Calculated properties

| formula | symmetry | case | observed | method | volume [Å³/atom] |
|---|---|---|---|---|---|
| Ga1 Ir1 Li1 Nb1 | F-43m | - | - | DFT-HSE06 | 14 |
| C6H3F3 | C2/c | at 1 GPa | C6H3F3 (C2/c) at ambient pressure: volume 11.65 Å³/atom (233 K, diffraction) | r2SCAN+D3(BJ) | 10 |
| In3 Pd4 Sb1 Sn2 | P3m1 | - | - | DFT-r2SCAN | 21 |
| BaMg2 | C2/c | - | BaMg2 (P63/mmc): volume 34.16 Å³/atom (diffraction) | DFT-PBEsol | 34 |
| CaSiF6 | R-3 | - | - | PET-MAD-S 1.6 (machine-learned potential) | 13 |
| C1 I4 | I-42m | under uniaxial strain of -1.6% in the [110] direction | - | PET-MAD-S 1.6+D3(BJ) (machine-learned potential) | 36 |
| Cu4 Pd3 Pt1 | P4/mmm | P4/mmm-ordered, unlike-pair fraction 33% | - | MACE-MPA-0 (machine-learned potential) | 14 |
| Cs1 Rh1 S2 | R3m | - | - | r2SCAN+rVV10 | 22 |